First-principles data

MgGeN2 (space group R-3m), uniaxially strained by -1.6% along [0001]
functional: HSEsol
theoretical E_g (direct): 3.971 eV
experiment: MgGeN2 (Pna21): band gap 4.28 eV (film, optical transmittance)

siderite (FeCO3) (space group R-3c), +2% biaxial strain in the (11-20) plane
functional: SevenNet-0 (machine-learned potential)
strain energy: 3.451 meV per atom
average in-plane normal stress (+ tensile, − compressive): 2.669 GPa

Sn2Ni3Pt3 (space group P-4m2), uniaxially strained by -1.6% along [110]
functional: PET-MAD-S 1.6 (machine-learned potential)
average volume per atom: 14 Å3/atom

InLa2ScO6 (space group R3)
functional: GGA-PBEsol
electron effective mass: 0.67 m_0

ordered Ba0.5Sr0.5ZrO3 (space group Imm2)
functional: GGA-PBEsol
ΔE_f: -3.5 eV per atom

SnSrLi2S4 (space group I-42m)
functional: GGA-PBEsol
unit cell dimension a: 6.649 Å
c lattice constant: 7.829 Å
ρ: 3.343 g/cm³
average nearest-neighbor distance: 2.495 Å
shortest Li–X distance (X in the first shell): 2.452 Å
distance from lithium to the furthest atom in its first coordination sphere: 2.452 Å
experiment: a = 6.659, c = 7.918 Å (tetragonal), density 3.296 g/cm³ (tetragonal, calculated from X-ray cell)

NaBCl4 (space group Cmcm)
functional: PBE+D3(BJ)
theoretical E_g: 5.4 eV

NiPtFe2 (space group Pmmm), biaxial ε_∥ = +1%, (001) plane
functional: DFT-LDA
density of electronic states g(E) within roughly 0.2 eV on either side of the Fermi level: 0.738 states/eV per atom
mean Fermi velocity ⟨v_F⟩: 3.563 10⁵ m/s
spin polarization near E_F: -29.31 %
maximum local spin moment: 2.608 Bohr magnetons

WSnO5 (space group Pm)
functional: LAK
remark: doubtful
electron effective mass: 0.53 m_0

Hf3SSe5 (space group P3m1)
functional: r2SCAN+rVV10
lowest q = 0 optical phonon frequency ν_opt (minus sign if imaginary): 17.78 1/cm

MoSTe, sheet, +2% uniaxial strain along a shortest lattice vector, other dimensions held
functional: HSE06@PBE
remark: doubtful
E_vac − E_CBM: 4.6 eV

CdSiMoO6 (space group P312)
functional: BLYP
K_0: 118 GPa

ordered GaTe0.5Se0.5, two-dimensional structure, uniaxial strain of +1.5% parallel to the shortest primitive vector
functional: GGA-PBE
remark: doubtful
E_vac − E_CBM: 4.4 eV

MoRu11 (space group Pmm2)
functional: WC
density of electronic states g(E) within roughly 0.4 eV on either side of the Fermi level: 0.855 states/eV per atom

BiInCu3Ni3 (space group Pm), biaxial ε_∥ = -0.5%, (001) plane
functional: GGA-PBEsol
distance from indium to the furthest atom in its first coordination sphere: 2.814 Å
relative change in the (001) interplanar spacing: 0.555 %

Bi3InGa2 (space group P-3m1)
functional: PBE+SOC
density of electronic states g(E) within roughly 0.2 eV on either side of the Fermi level: 0.508 states/eV per atom

ordered WS1.75Se0.25 (space group Pm)
functional: PET-OMAD-S+D3(BJ) (machine-learned potential)
ΔE_f: -1.0 eV per atom

MoVTaSi6 (space group P2), biaxial ε_∥ = +1.2%, (001) plane
functional: GGA-PBE
average volume per atom: 14 Å3/atom

ordered InSe0.75S0.25 (space group P3m1)
functional: optB88-vdW
ΔE_f: -0.6 eV per atom

ScLaBiTiO6 (space group R3)
functional: CHGNet 0.3.0 (machine-learned potential)
lowest q = 0 optical phonon frequency ν_opt (minus sign if imaginary): 80.76 1/cm

tetragonal Fe2BaAs2 (space group I4/mmm), uniaxially strained by +0.8% along [001]
functional: GGA-PBEsol
average volume per atom: 19 Å3/atom
experiment: unstrained Fe2BaAs2 (I4/mmm): volume 20.43 Å³/atom (293 K, diffraction)

CoPd5Si2Ge (space group Amm2)
functional: GGA-PBEsol
ΔE_f: -0.6 eV per atom

Al2PCl2Br (space group P2/m)
functional: PET-OMat-S+D3(BJ) (machine-learned potential)
G_VRH: 8.48 GPa
aggregate Young's modulus Y (VRH): 21.25 GPa
polycrystalline Poisson's ratio ν (Hill average): 0.254
polycrystalline longitudinal sound velocity: 3.211 km/s
polycrystalline transverse sound velocity: 1.844 km/s
θ_D from elastic constants: 205.4 K

Zn5CoO6 (space group P3m1)
functional: DFT-LDA
maximum local spin moment: 2.373 Bohr magnetons